Compound	Space group	System	Method	Remark	Result	observed
ZrAlB4	Pmmm	-	PET-OMat-S (machine-learned potential)	-	Voigt–Reuss–Hill shear modulus 126.6 GPa; VRH Young's modulus 309.9 GPa	-
orthorhombic Sn₂AuCu₅	Amm2, No. 38	-	PET-OMAD-S (machine-learned potential)	without LO-TO splitting	highest Γ-point phonon frequency 209 cm⁻¹	-
trigonal Zn₆O₄SeS	P3̄m1, No. 164	-	PBE+D3(BJ)	-	formation energy per atom -0.91 eV/atom	-
NiC₂N₂S₂	-	2D form	DFT-LDA	-	average nearest-neighbor distance 1.400 Å; separation of the outermost nuclei along the surface normal 3.009 Å; a 3.481 Å; lattice constant b 10.22 Å; mean distance d_avg of the 2 nearest atoms from the Ni site 1.844 Å	-
CoCu3	Pmm2	-	GGA-PBEsol	-	orientation-averaged ρλ product 7.448 10⁻¹⁶ Ω m²; VRH Poisson's ratio 0.336; polycrystalline longitudinal sound velocity 5.348 km/s; v_t (polycrystal) 2.657 km/s; Debye temperature (elastic) 397.8 K	-
SnO2	P3221	on the lattice of TiO2	PET-OMat-S (machine-learned potential)	without LO-TO splitting	highest Γ-point phonon frequency 772 cm⁻¹	unstrained SnO2 (rutile, P42/mnm): highest zone-centre phonon = 776 cm⁻¹ (single crystal, B2g, Raman)
γ-Si₃N₄	-	-	GGA-PBEsol	-	a 7.746 Å; density ρ 4.009 g cm⁻³; average nearest-neighbor distance 1.807 Å; shortest N–X distance (X in the first shell) 1.777 Å; largest N–ligand distance in the first coordination shell 1.881 Å	a = 7.738 Å (cubic spinel (gamma), powder, quoted from earlier experiment), density = 4 g/cm³ (cubic spinel, X-ray density, X-ray diffraction)
Pt₂SnS₆	-	2D form	r²SCAN	-	ionization potential 6.44 eV	-
trigonal BiMn₂Cl	P3m1, No. 156	under 3 GPa	GGA-PBE	-	a 4.002 Å; c-axis lattice parameter 6.320 Å; density ρ 6.710 g cm⁻³; average nearest-neighbor distance 2.789 Å; shortest Bi–X distance (X in the first shell) 2.778 Å; largest Bi–ligand distance in the first coordination shell 2.778 Å	-
Sn3Ge6Si	R3m	-	DFT-LDA	-	average volume per atom 24.9 Å³/atom	-
tetragonal ZrHfSi₂O₈	I4̄, No. 82	-	SevenNet-0 (machine-learned potential)	-	average volume per atom 10.0 Å³/atom	-
NaMn2InTe4	I-42m	+4.5% uniaxial strain along [110], other dimensions held	r²SCAN	-	conduction-band effective mass 0.77 m_0	-
Ta6PtPd	P4/mmm	-	r²SCAN	doubtful: it includes the strain energy of another functional's geometry	formation energy per atom -0.20 eV/atom	-
tetragonal Ru₃Sr₂BaO₉	P4/mmm, No. 123	-	GGA-PBEsol	doubtful	magnetization M 0.33 μB per atom	-
Sc4HfGeSi2O14	Cm	-	rSCAN	doubtful	hole eff. mass (directional harmonic avg.) 4.293 m_0	-
rutile-type SiO₂	-	-	r²SCAN	-	c33 766.3 GPa; c44 257.0 GPa; VRH Poisson's ratio 0.206; polycrystalline longitudinal sound velocity 11.98 km/s; v_t (polycrystal) 7.285 km/s; Debye temperature (elastic) 1209 K	C33 = 762 GPa (single crystal, Brillouin scattering), C44 = 252 GPa (stishovite (rutile structure), 298 K), Poisson's ratio = 0.204 (ultrasonic sound velocities), longitudinal speed of sound = 11.92 km/s (stishovite, 300 K), transverse speed of sound = 7.36 km/s (stishovite, 298 K, isotropic average from elastic moduli), Debye temperature = 1217 K (stishovite, 298 K, from elastic constants, from room-temperature elastic moduli)